Computed values

gamma-dicalcium silicate, phosphorus substituting for silicon; DD-RSH-CAM; ε(+1/-1) − E$_{v}$ 6.96 eV; E$_{c}$ − ε(+1/-1) 1.22 eV
beta-lithium metatitanate, (1 0 1) slab, outermost layer Li$_{2}$TiO$_{3}$, subsurface Li$_{2}$TiO$_{3}$, from the bulk band edges; r²SCAN; EA 2.80 eV
MgTa2O6 (Pbcn), Co on Mg's site; r2SCAN with HSE06 band edges (remark: further charges may be stable); PL band width W(300 K) for electron capture by the +2 state 0.55 eV
NiTeS (P3m1, trigonal); r2SCAN+rVV10; Fermi-level DOS including spin-orbit effects 0.40 per eV per atom
LaCuZr$_{2}$N$_{4}$ (Cmcm, orthorhombic), (1 0 0) slab, outermost layer LaCuZr$_{2}$N$_{4}$, subsurface LaCuZr$_{2}$N$_{4}$, from the bulk band edges; HSE06; EA 2.82 eV
SrCuSeF (P4/nmm), (101) surface, ending in Sr over CuF; r²SCAN; γ$_{surf}$ 0.66 J/m2
Cu$_{2}$NiMn$_{3}$O$_{8}$ (R$\bar{3}$m, rhombohedral), (01$\bar{1}$2) slab, outermost layer a half layer of Cu, subsurface Mn$_{2}$O$_{4}$, from the bulk band edges; r²SCAN; EA 4.72 eV
In3AsP2 (Cc), (010) surface, ending in In2AsP over In2P2, from the bulk band edges; HSE06; EA 4.38 eV
Mg$_{2}$Au$_{3}$Zn (P4/mmm, tetragonal), (1 0 0) slab, outermost layer a half layer of Mg$_{2}$Zn, subsurface 3 Au; r²SCAN; γ$_{surf}$ 1.22 J/m2
zinc-blende SiGe (F$\bar{4}$3m, cubic), interstitial hydrogen complexed with boron substituting for germanium, ordered alloy structure; HSE06; ε(0/-2) − E$_{v}$ 0.95 eV; E$_{c}$ − ε(0/-2) 0.14 eV
nickel(II) hexafluoroantimonate (P$\bar{1}$, triclinic), (0 0 1) slab, outermost layer F, subsurface F, F and Sb; r2SCAN+U+rVV10; vertical relaxation of surface fluorine (negative towards the centre of the slab) 0.01 angstrom
silver zinc phosphate (P2$_{1}$, monoclinic), interstitial hydrogen; DD-RSH-CAM; ε(+1/-1) − E$_{v}$ 4.84 eV; E$_{c}$ − ε(+1/-1) 1.34 eV
Li$_{6}$Ho(BO$_{3}$)$_{3}$ (P2$_{1}$/c, monoclinic), nitrogen substituting for oxygen, 4e Wyckoff site, (x, y, z) = (0.35, 0.69, 0.16); r2SCAN with HSE06 band edges (remark: 4f levels left out); ε(+1/0) − E$_{v}$ 0.67 eV; donor ionization energy (+1/0) 5.92 eV; acceptor ionization energy (0/-1) 2.48 eV; E$_{c}$ − ε(0/-1) 4.10 eV
β-gallium oxide (C2/m, monoclinic), oxygen interstitial complexed with aluminum substituting for gallium; PBE0 (remark: the host may rearrange around Al_Ga–O_i(+2)); ε(+2/+1) − E$_{v}$ 0.72 eV
Au$_{2}$(Se$_{2}$O$_{5}$)(SeO$_{3}$)$_{2}$ (C2/c, monoclinic); r²SCAN; mean atomic volume 15.3 Å^3/atom; vs lab value: volume = 14.73 Å³/atom (diffraction)
Sn$_{2}$H$_{3}$CPO$_{3}$Cl$_{2}$ (P$\bar{1}$, triclinic), (0 1 $\bar{1}$) slab, outermost layer H (out of SnH), subsurface HC (out of HCOCl), Sn, H, O, a half layer of P$_{2}$O$_{2}$, OCl (out of HCOCl), Cl, Sn (out of SnH) and SnH; r2SCAN+rVV10; direction-averaged surface stress (tensile positive) 0.1 N/m